Simulation summary

When the (110) surface of Sc4AgCu [P4/mmm] (9.1 Å film) is calculated with PBEsol, the average DOS within approximately ±0.2 eV of the Fermi level is 1.391 states/eV per atom and the largest local magnetic moment (spin contribution) is 0.000 μ_B.

We ran rev-vdW-DF2 on Cd_Ga in Mg2PtGaO6 [R3, rhombohedral] (1 in 4) and found that its average DOS within approximately ±0.4 eV of the Fermi level is 0.463 states/eV per atom.

When La_Y in scheelite LiYF4 (1 in 4) is calculated with HSE06, the theoretical maximum gap around the Fermi energy is 10.07 eV and the theoretical electronic gap between occupied and empty levels is 10.07 eV. Experimentally, undoped LiYF4 (I41/a) has an optical gap of 10.7 eV (single crystal, reflection spectra).

When the (110) surface of Ru2RhNi2Al5 [P4mm] (8.4 Å film) is calculated with r2SCAN, the mean nearest-neighbor separation is 2.480 angstrom, the geometric slab thickness excluding atomic radii is 6.393 angstrom and the separation of the closest pair of atoms is 2.361 angstrom.

We ran SOGGA on FeNb2S6 [C2/m] and found that its theoretical band-gap energy is 0.0 eV.

When Ta_Zr in AgFeZr2F11 [C2/m, monoclinic] (1 in 4) is calculated with r²SCAN+rVV10, the M_tot per cell is 9 μ_B and the largest local magnetic moment (spin contribution) is 3.560 μ_B.

When TiIrCoGe [I-4m2, tetragonal] is calculated with HISS, the theoretical electronic gap between occupied and empty levels is 0.000 eV.

When a (11-20) slab of Sc4Pd2NiZn [R-3m, rhombohedral] (6.9 Å film) is calculated with HSE06 (remark: doubtful: it includes the strain energy of another functional's geometry), the surface energy per unit area is 1.3 J/m2.

When TiNbAl3Pt3 [Pmm2, orthorhombic] is calculated with r²SCAN+D3(BJ), the ΔH_f is -0.7 eV per atom.

We ran PBEsol on V_Ag[0] (14-fold site) in Sc5Ag4Al [P4/mmm, tetragonal] (40-atom cell) and found that its average DOS within approximately ±0.4 eV of the Fermi level is 0.960 states/eV per atom.

We ran rMS-RPBEl on V_Hf[0] (13-fold site) in Hf5Bi4 [I4/m, tetragonal] (27-atom cell) and found that its average DOS within approximately ±0.4 eV of the Fermi level is 0.868 states/eV per atom.

When Cs4PbGe3Sb4 [Cm] is calculated with BEEF-vdW (remark: doubtful: it includes the strain energy of another functional's geometry), the ΔE_mix vs. P63mc CsGeSb and P63mc CsPbSb is 13.77 meV atom⁻¹.

We ran PBEsol on the (110) surface of HfZrMoZn [P4mm] (7.1 Å film) and found that its work function Φ is 4.4 eV.

When FeCo2Ni4 [R3m, rhombohedral] is calculated with MACE-MPA-0 (machine-learned potential), the softest optical mode frequency at q = 0 (negative if unstable) is 65.28 1/cm.

When Hg substituting for Zn (next to 4 Hf, 4 Y and 3 Zn) in Y2Hf3Zn2 [R3m] (1 in 8) is calculated with TM (remark: doubtful: it includes the strain energy of another functional's geometry), the substitutional energy is -0.1 eV.

When Ru substituting for Al (site 2 of 2) in D022 VAl3 [I4/mmm] (1 in 27) is calculated with MACE-MPA-0 (machine-learned potential), the substitutional energy is -0.4 eV.

When a (11-20) slab of BaCaZn2Sn2 [P-3m1, trigonal] (4.7 Å film) is calculated with PBEsol, the mean nearest-neighbor separation is 2.851 angstrom, the geometric slab thickness excluding atomic radii is 3.378 angstrom and the separation of the closest pair of atoms is 2.675 angstrom.

We ran HSE06 on V_Sr[0] in Sr2Au3Ga6 [P31m, trigonal] (33-atom cell, from the pure elements) (remark: doubtful: it includes the strain energy of another functional's geometry) and found that its formation enthalpy is 3.1 eV.

When Ge_As (next to 2 Bi and 4 Sb) in BiSbAs2 [Pm, monoclinic] (1 in 16) is calculated with PBEsol, the average DOS within approximately ±0.4 eV of the Fermi level is 0.221 states/eV per atom.

When the (001) surface of TiCo [Cmcm] (6.0 Å film) is calculated with HSE12, the work function Φ is 4.4 eV.

When CuCr2Se4 [Fd-3m] is calculated with LDA, the cell volume per atom is 18 Å3/atom. In experiments on CuCr2Se4 (Fd-3m), the volume is 19.72 Å³/atom (293 K, diffraction).

We ran PET-OMat-S (machine-learned potential) on Sc4NiPt3Se14 [R-3m, rhombohedral] and found that its modulus of rigidity (Hill average) is 31.29 GPa, its E_Hill is 83.72 GPa, its ω_max(Γ) of the simulation cell is 258.6 1/cm, its ΔE_mix vs. Fd-3m Sc2Ni2Se7 and Fd-3m Sc2Pt2Se7 is 1.654 meV atom⁻¹, its ν_H is 0.338 and its aggregate compressional wave velocity V_P is 4.412 km/s.

When Pt_Al in B2 NiAl [Pm-3m, cubic] (1 in 16) is calculated with r²SCAN-L, the average DOS within approximately ±0.4 eV of the Fermi level is 0.456 states/eV per atom.

When the (110) surface of SrAgO2 [C2/m] (14.3 Å film) is calculated with PBEsol, the work function Φ is 5.4 eV.